Pd7Ni (Fm-3m) by LDA (remark: doubtful) => volume 13.8 Å^3/atom
InGa2Al3N6 (P3m1) by PET-OMAD-S (machine-learned potential) => volume 11.6 Å^3/atom
SrLaPt2Ge6 (Amm2) by PBEsol => volume 20.0 Å^3/atom
BaN2 (C2/c) by HSE06 => volume 18.5 Å^3/atom; vs lab value: volume = 18.39 Å³/atom (295 K, diffraction)
Pt6SiGe3 (C2/m), uniaxially strained by -0.8% along [100] by PET-OMAD-S (machine-learned potential) => volume 15.5 Å^3/atom
AgCd2GaTe4 (Pmn21) by HSE06 => volume 33.1 Å^3/atom
Sr4MgTe5 (R-3m) by GAM => volume 37.3 Å^3/atom
Sr2CaAl (P4mm) by HSE06 => volume 40.2 Å^3/atom
Sc2GeTe (R3m) by revTPSS => volume 23.0 Å^3/atom
Co2MnFe (P4/mmm) by vdW-DF2 => volume 12.4 Å^3/atom
La5PdSn2 (I4/mmm) by PET-OMAD-S (machine-learned potential) => volume 28.1 Å^3/atom
BaSrGa2Ge2 (P4mm) by LDA => volume 25.7 Å^3/atom
Sr2Mg2SeS3 (Pmm2) by PET-OMat-S (machine-learned potential) => volume 24.4 Å^3/atom
TiSiC2 (R3m), at 3 GPa by PBEsol => volume 11.4 Å^3/atom
GaAl2PAs2 (I-4m2), under biaxial strain of +3.6% in the (001) plane by PBEsol => volume 22.7 Å^3/atom
Pb3CdSTe3 (R3m) by PBE0 => volume 30.7 Å^3/atom